According to PBEsol+DMFT, the Nb-W-Ag-Al compound NbW2AgAl5 in #5 has a calculated bandgap of 0.00 eV.
At the TM level, In5AlP5As in P3m1 shows a calculated bandgap of 0.70 eV.
According to r2SCAN, Ti5VAlC3 (titanium vanadium aluminum carbide) in #160 (+0.5% [0001] uniaxial strain) has a calculated bandgap of 0.00 eV.
According to BLYP, the Ta-Ru-Cu-Pt compound TaRuCu3Pt in #8 (Cm site ordering, fraction of unlike pairs = 33%) has a calculated bandgap of 0.00 eV.
At the PBEsol level, the La-Ni-Pb compound LaNi4Pb in #65 (constrained to the LaNi4Ge lattice) shows a calculated bandgap of 0.00 eV.
According to B3LYP, BeZnHgSe3 (beryllium zinc mercury selenide) in #8 has a calculated bandgap of 2.11 eV.
At the HSEsol+SOC level, CsScH2P2O8 in #14 (uniaxial ε_[100] = +4.5%, ε_⊥ = 0) shows a calculated bandgap of 6.72 eV.
At the r2SCAN level, PdSb (palladium antimonide) in #63 shows a calculated bandgap of 0.00 eV. Measurements on PdSb (B8_1, P63/mmc) find a band gap of 0 eV (a metal, no gap).
At the HSE06 level, CdTiTeO6 in #163 shows a calculated bandgap of 3.93 eV.
At the LDA level, PtAgRu6 in P4/mmm shows a calculated bandgap of 0.00 eV.
At the PBEsol+DMFT level, MnCu4S5 (manganese copper sulfide) in #82 (biaxially strained by +2% in the (001) plane) shows a calculated bandgap of 0.00 eV.
At the MS1 level, C8H8Br4 in P21/c shows a calculated bandgap of 3.83 eV.
At the PBE0@PBE level, ordered Ge0.5Si0.5O2 in #8 (Cm site ordering, fraction of unlike pairs = 50%) shows a calculated bandgap of 7.12 eV.
At the HSE06 level, Sr2CoVO6 (strontium cobalt vanadium oxide) in #225 shows a calculated bandgap of 2.63 eV.
According to HSE06, Ir7In in Fm-3m has a calculated bandgap of 0.00 eV.
At the MS0 level, C4H12Br4CuN2 in #15 (at a pressure of 6 GPa) shows a calculated bandgap of 1.05 eV.
At the r2SCAN+D3(BJ) level, ordered NiSe1.5S0.5 in #12 (C2/m site ordering, fraction of unlike pairs = 33%) shows a calculated bandgap of 0.00 eV.
At the HSE06 level, Ti6N6TeS2 in P-31m (on the lattice of Zr6N6TeS2) shows a calculated bandgap of 0.00 eV.
At the HSE06 level, Ti4S2Te3Se3 in Pm (on the lattice of W4S2Te3Se3) shows a calculated bandgap of 0.00 eV.
At the SOGGA11 level, K2NiF4-type strontium orthotitanate (+4.5% [110]/[001] shear strain) shows a calculated bandgap of 1.96 eV. When unstrained Sr2TiO4 (I4/mmm) is measured, the band gap is 3.52 eV (powder, 295 K, diffuse reflectance).
According to HSE12s, the Ca-Au-In compound CaAu4In2 in #139 has a calculated bandgap of 0.00 eV.
According to PBEsol, the La-Cu-Ga compound LaCu2Ga in #166 has a calculated bandgap of 0.00 eV.
At the r2SCAN level, Li3CrO8 (lithium chromium oxide) in #121 shows a calculated bandgap of 1.61 eV.
According to HSE06, LuTaSe4 in P2/c (+3.6% shear strain between [001] and [010]) has a calculated bandgap of 1.18 eV.